In the lab, Ir (Fm-3m) shows a volume of 14.15 Å³/atom (diffraction). With vdW-DF-C09, we obtain for fcc Ir (space group Fm-3m) a cell volume per atom of 14 A^3/atom.

With HSE06 hybrid DFT, we obtain for CdZnS2 (space group P-6m2) a computed band gap E_g of 0.8 eV.

With DFT (PBE), we obtain for Sn4Se3S (space group Pm-3m) (remark: without LO-TO splitting) an ω_max(Γ) of 90 cm^-1.

With optB88-vdW, we obtain for WTiO5 (space group Pm) (-1% isotropic strain within the (001) plane) a harmonic average of the effective mass of holes over crystal directions of 1.841 mₑ.

Calculations on LaRbAsCl (space group R3m) (+1% isotropic strain within the (0001) plane) with SevenNet-0 (machine-learned potential) yield a cell volume per atom of 35 A^3/atom.

Calculations on CuGaCd (space group Pmmm) with DFT-LDA yield an electronic DOS in a window of about ±0.2 eV centered on the Fermi energy of 0.307 states/eV per atom and a mean Fermi velocity ⟨v_F⟩ of 10.60 10⁵ m/s.

With SCAN, we obtain for CuSn2SbCl8 (space group P4mm) (remark: doubtful: it includes the strain energy of another functional's geometry) an E_f of -0.7 eV atom⁻¹.

With HSE03, we obtain for PbSnGe2Se4 (space group Pm) (+2.25% isotropic strain within the (001) plane) a computed band gap E_g of 1.0 eV.

With DFT-LDA, we obtain for Tl3AsSe2S (space group Cm) (-0.8% [001] uniaxial strain) a ΔE vs. the undeformed cell of 0.154 meV per atom and a uniaxial stress σ (positive in tension) of -0.232 GPa.

Calculations on Hg2MnLu (space group P4/mmm) with DFT (PBEsol) yield an electronic DOS in a window of about ±0.4 eV centered on the Fermi energy of 0.676 states/eV per atom and a max. atomic spin moment m_s of 3.765 μB.

With r2SCAN meta-GGA, we obtain for BiSnMn (space group Fmmm) an electronic DOS in a window of about ±0.2 eV centered on the Fermi energy of 0.573 states/eV per atom, a spin polarization P close to the Fermi level of -31.47 % and a max. atomic spin moment m_s of 3.696 μB.

Calculations on TiHfPbCaO6 (space group Pm) with r2SCAN meta-GGA (remark: doubtful: the cell's symmetry or starting geometry may have kept it from a lower structure) yield an electron effective mass of 1.10 mₑ.